Simulation summary

When WVSSe3 [P3m1] is calculated with rev-vdW-DF2, the average volume per atom is 19 A^3/atom.
When BaSrCuAsO [No. 6] (ordering with Pm symmetry, 64% of pairs unlike) is calculated with r2SCAN+D4, the average volume per atom is 23 A^3/atom.
We ran r²SCAN on Ti8Al4CN3 [P-3m1] and found that its average volume per atom is 13 A^3/atom.
When SnTe [Pm-3m] is calculated with r²SCAN, the average volume per atom is 29 A^3/atom. Experiment gives SnTe (Fm-3m) a volume of 31.11 Å³/atom (diffraction).
We ran r2SCAN+rVV10 on C10H14O4Pt [P-1] (+0.5% biaxial strain in the (001) plane) and found that its average volume per atom is 9 A^3/atom. When unstrained C10H14O4Pt (P-1) is measured, the volume is 9.54 Å³/atom (200 K, diffraction).
We ran rev-vdW-DF2 on TiTaS2Te2 [No. 156] and found that its average volume per atom is 23 A^3/atom.
When CuBC4N4 [P-43m] (-1% biaxial strain in the (110) plane) is calculated with PET-OMat-S (machine-learned potential), the average volume per atom is 16 A^3/atom.
We ran PET-MAD-S 1.6+D3(BJ) (machine-learned potential) on C14H12F4Br2N2 [No. 14] and found that its average volume per atom is 11 A^3/atom.
When Te [No. 152] (+1.2% uniaxial deformation along [0001]) is calculated with BLYP, the average volume per atom is 42 A^3/atom. In experiments on unstrained Te (P3221), the volume is 33.77 Å³/atom (diffraction).
When AlRuNi2C [No. 123] is calculated with AM05, the average volume per atom is 11 A^3/atom.
We ran rVV10 on C3H5NTe2 [No. 2] and found that its average volume per atom is 15 A^3/atom.
When Al5As4Sb [Imm2] (+3.6% biaxial strain in the (001) plane) is calculated with HSE06, the average volume per atom is 25 A^3/atom.